First-principles data

[DFT (LDA)] zinc-blende CuCl in F-43m: hole mass (harmonic mean over directions) = 0.650 m_e [observed: hole mass = 2 m_e (from emission band temperature shift, exciton-electron collision emission)]
[DFT-PBEsol] AuCs in Pm-3m, No. 221, [001] axis strained uniaxially by -2.4%: hole mass (harmonic mean over directions) = 0.132 m_e, energy relative to the unstrained cell = 0.955 meV/atom, uniaxial stress, positive in tension = -0.342 GPa
[r²SCAN+rVV10] InAlN2 in R3m: hole mass (harmonic mean over directions) = 0.410 m_e
[DFT-PBEsol] 3C-SiC: hole mass (harmonic mean over directions) = 0.490 m_e, shear modulus (Hill average) = 187.9 GPa, Young's modulus (Hill average) = 439.1 GPa, elastic constant C11 = 389.6 GPa, elastic constant C12 = 136.7 GPa [observed: hole mass = 0.45 m_e (3C), shear modulus = 192 GPa (zinc blende (3C, beta), quoted earlier experiment), Young's modulus = 430 GPa (β, cubic), C11 = 390 GPa (cubic), C12 = 142 GPa (zinc blende (3C, beta), quoted earlier experiment)]
[GLLB-SC] chalcopyrite AgGaS2 in I-42d: hole mass (harmonic mean over directions) = 0.487 m_e
[DFT (LDA)] CsSnAs in P63mc: hole mass (harmonic mean over directions) = 0.210 m_e, shear modulus (Hill average) = 18.17 GPa, Young's modulus (Hill average) = 45.62 GPa, elastic constant C11 = 53.08 GPa, elastic constant C12 = 20.94 GPa
[DFT-r2SCAN] Al2InAs2Sb in I-4m2, No. 119: hole mass (harmonic mean over directions) = 0.180 m_e
[PBE+D4] ZnBa2N2 in I4/mmm, No. 139 (remark: doubtful): hole mass (harmonic mean over directions) = 0.695 m_e
[DFT-PBEsol] ordered Sc0.5Ga0.5N in P3m1, No. 156, +2% isotropic strain within the (0001) plane: hole mass (harmonic mean over directions) = 1.028 m_e, shear modulus (Hill average) = 54.76 GPa, Young's modulus (Hill average) = 145.3 GPa, elastic constant C11 = 244.3 GPa, elastic constant C12 = 114.7 GPa
[DFT-PBEsol] BaCu2Se2 in I4/mmm, -1% biaxial strain in the (001) plane (remark: doubtful: the gap is so narrow that the bands may be inverted): hole mass (harmonic mean over directions) = 0.195 m_e
[PBEsol+D3(BJ)] T2-Al2MgC2 in P-3m1, No. 164, [11-20] axis strained uniaxially by +2% (remark: doubtful): hole mass (harmonic mean over directions) = 0.597 m_e
[rSCAN] zinc-blende GaP in F-43m: hole mass (harmonic mean over directions) = 0.224 m_e [observed: hole mass = 0.67 m_e (sphalerite)]
[DFT-PBEsol] chalcopyrite CdGeP2 in I-42d: hole mass (harmonic mean over directions) = 0.147 m_e, shear modulus (Hill average) = 36.96 GPa, Young's modulus (Hill average) = 94.95 GPa, elastic constant C11 = 109.4 GPa, elastic constant C12 = 55.64 GPa
[DFT-PBEsol] delafossite AlCuO2 in R-3m, No. 166 (remark: doubtful): hole mass (harmonic mean over directions) = 2.252 m_e [observed: hole mass = 0.9 m_e (delafossite 3R, single crystal, in the basal plane, 300 K, ARPES)]
[PBEsol+D3(BJ)] GaBPSb in P3m1, No. 156, +3% isotropic strain within the (0001) plane: hole mass (harmonic mean over directions) = 0.215 m_e
[DFT-PBEsol] ilmenite-type MgGeO3 in R-3, No. 148, under 4 GPa: hole mass (harmonic mean over directions) = 1.957 m_e, shear modulus (Hill average) = 105.5 GPa, Young's modulus (Hill average) = 268.2 GPa, elastic constant C11 = 380.3 GPa, elastic constant C12 = 152.9 GPa
[DFT-PBEsol] ZrSiC2 in P3m1, +2.4% uniaxial strain along [11-20]: hole mass (harmonic mean over directions) = 0.283 m_e, shear modulus (Hill average) = 54.03 GPa, Young's modulus (Hill average) = 145.6 GPa, energy relative to the unstrained cell = 4.074 meV/atom, uniaxial stress, positive in tension = 4.089 GPa
[DFT-r2SCAN] HfNiSi in F-43m: hole mass (harmonic mean over directions) = 0.626 m_e
[DFT-r2SCAN] NaN3 in R-3m, +1% uniaxial strain along [11-20] (remark: doubtful: the cell may not be fully relaxed): hole mass (harmonic mean over directions) = 2.205 m_e, energy relative to the unstrained cell = -0.047 meV/atom, uniaxial stress, positive in tension = 0.254 GPa
[DFT-PBEsol] antifluorite Li2Te in Fm-3m, No. 225: hole mass (harmonic mean over directions) = 0.450 m_e, shear modulus (Hill average) = 18.81 GPa, Young's modulus (Hill average) = 45.87 GPa, elastic constant C11 = 48.13 GPa, elastic constant C12 = 16.77 GPa
[RPBE] c-BN, +2% isotropic strain within the (001) plane: hole mass (harmonic mean over directions) = 0.521 m_e, energy relative to the unstrained cell = 12.77 meV/atom, mean in-plane stress, positive in tension = 16.31 GPa
[rSCAN] BeLiSb in P4/nmm, No. 129: hole mass (harmonic mean over directions) = 0.237 m_e
[DFT-PBEsol] cuprite (Cu2O), +0.5% isotropic strain within the (001) plane: hole mass (harmonic mean over directions) = 0.348 m_e, energy relative to the unstrained cell = 0.083 meV/atom, mean in-plane stress, positive in tension = 0.216 GPa [observed: unstrained Cu2O (Pn-3m): hole mass = 0.7 m_e]
[PW91] YGaN2 in P-4m2, -0.75% biaxial strain in the (110) plane: hole mass (harmonic mean over directions) = 1.495 m_e, energy relative to the unstrained cell = 0.658 meV/atom, mean in-plane stress, positive in tension = -0.944 GPa